First-principles data

compound  symmetry  case  method  remark  result  expt.
Pt4Se3S5  -  sheet  GGA-PBE  -  E_form -0.4 eV/atom  -
Sn3CSi8  Cm, #8  -  r²SCAN  doubtful: it includes the strain energy of another functional's geometry  E_form 0.2 eV/atom  -
rhombohedral germanium monoselenide  R3m, #160  (11-20) slab, film 11.7 angstroms in thickness  GGA-PBE  -  electron affinity 4.0 eV  GeSe (Pnma): electron affinity 4.27 eV (ionisation energy less the band gap)
barium nitride (Ba3N)  P-31m, #162  neutral Ba monovacancy, supercell of 24 atoms, under barium-rich conditions  r²SCAN  -  formation energy E_f 0.9 eV  -
monoclinic sodium hydroxide  -  (010) slab, film 5.1 angstroms in thickness  r²SCAN  doubtful: it includes the strain energy of another functional's geometry  surface energy per unit area 0.6 J m-2  -
tantalum tin selenide (TaSnSe4)  P2/m, #10  two-dimensional (2D) nanosheet, 1-layer  vdW-DF-C09  -  cleavage energy 0.5 J m-2  -
silver germanide (Ag3Ge)  P-6m2, #187  (11-20) slab, film 8.6 angstroms in thickness  MACE-MPA-0 (machine-learned potential)  -  surface energy per unit area 0.7 J m-2  -
orthorhombic osmium diboride  -  (100) slab, film 7.2 angstroms in thickness  GGA-PBEsol  -  surface energy per unit area 2.9 J m-2  -
rubidium platinum sulfide (Rb2PtS2)  Immm, #71  Au at the Pt position, with 14.3% gold  PBE0@PBE  doubtful  calculated widest band gap in the vicinity of the Fermi level 1.677 eV  -
MnP-type nickel monosilicide  -  (001) slab, film 5.5 angstroms in thickness  optB88-vdW  -  E_vac − EF 4.5 eV  NiSi (Pnma): work function 4.84 eV
Sr3Zn6Sb2As4  C2/m, #12  -  GGA-PBEsol  -  E_form -0.6 eV/atom  -
Mg3Zn3S5Se  P3m1, #156  Au at the Zn position (site 3 of 3), 1/9 substitution  r²SCAN  -  ΔE_sub 2.7 eV  -
iridium platinum silicide (IrPtSi2)  Pmn21, #31  (100) slab, film 5.3 angstroms in thickness  PET-MAD-S 1.6 (machine-learned potential)  -  surface energy per unit area 2.0 J m-2  -
Mg3TeO6  R-3  -  r²SCAN  -  calculated widest band gap in the vicinity of the Fermi level 3.834 eV; calculated occupied-unoccupied gap 3.834 eV  -
rock salt vanadium monocarbide  -  Ti at the vanadium position, with 6.25% titanium  GGA-PBE  -  density of states N(E) averaged over approximately EF ± 0.4 eV 0.512 states/eV per atom  -
bismuth(III) telluride  R-3m, #166  -  SevenNet-0+D3(BJ) (machine-learned potential)  -  volume per atom 33 A^3/atom  volume 33.95 Å³/atom (diffraction)
WGeSi  I4mm  -  GGA-PBEsol  -  K0 213 GPa  -
intermetallic NiPt  R-3m, #166  (11-20) slab, film 5.4 angstroms in thickness  GGA-PBEsol  -  average nearest-neighbor distance 2.493 angstrom; film thickness t from the outermost nuclear positions 3.952 angstrom; minimum nearest-neighbour distance 2.461 angstrom  -
Ti3W  Fm-3m  -  GGA-PBEsol  -  volume per atom 16 A^3/atom  -
magnesium manganese oxide (Mg3Mn2O5)  C2/m, #12  neutral Mn antisite on the Mg site (site 2 of 2), cell size N_atoms = 30  GGA-PBE  not the ground state  calculated widest band gap in the vicinity of the Fermi level 0.232 eV; calculated occupied-unoccupied gap 0.232 eV  -
RbKCl2  R-3m  (11-20) surface, 9.0 Å film  PBE0@PBE  -  electron affinity 0.8 eV  -
GeBi2Te4  R3m, #160  two-dimensional (2D) nanosheet, 1-layer  PBEsol0  -  calculated Eg 1.1 eV  bulk GeBi2Te4 (R-3m): band gap 0.2 eV (0 K)
boron phosphide  P63/mmc, #194  two-dimensional (2D) nanosheet, 2-layer stack  rev-vdW-DF2  -  average nearest-neighbor distance 1.853 angstrom; distance between the outermost atomic planes 3.600 angstrom; mean interlayer distance 3.600 angstrom  -
intermetallic TaAl12  Im-3, #204  -  PET-OMat-S (machine-learned potential)  -  E_form -0.1 eV/atom  -
scandium indium nitride (ScInN2)  R-3m, #166  (11-20) slab, film 9.9 angstroms in thickness  GGA-PBEsol  doubtful: it includes the strain energy of another functional's geometry  surface energy per unit area 2.1 J m-2  -
B4 zinc(II) oxide  -  (10-10) slab, film 11.2 angstroms in thickness  HSE06@PBE  -  calculated lowest direct bandgap 2.585 eV  bulk ZnO (wurtzite, P63mc): band gap 3.37 eV (bulk)
MoGeSi  Cmcm, #63  (001) slab, film 9.3 angstroms in thickness  MACE-MPA-0 (machine-learned potential)  -  surface energy per unit area 1.5 J m-2  -
NiTe2  Pa-3  neutral Te vacancy, 24-atom cell, Te-rich  SevenNet-l3i5 (machine-learned potential)  -  formation energy E_f 0.9 eV  -
hafnium orthosilicate  Ima2, #46  -  MACE-MPA-0+D3(BJ) (machine-learned potential)  -  volume per atom 25 A^3/atom  HfSiO4 (I41/amd): volume 10.73 Å³/atom (diffraction)
zirconium dioxide  P42/nmc, #137  -  r²SCAN  -  calculated lowest direct bandgap 4.699 eV  ZrO2 (tetragonal, P42/nmc): smallest direct gap 5.87 eV (film, nanostructure, 5 nm layers in Al2O3 nanolaminate, Al2O3 absorption subtracted, optical transmission and reflection)
Cd2ZnS2Se  I-4m2, #119  -  GGA-PBEsol  -  volume per atom 24 A^3/atom  -
Zn3Si2GeN6  P31m, #157  (10-10) slab, film 14.0 angstroms in thickness  r²SCAN+D3(BJ)  -  electron affinity 4.4 eV  -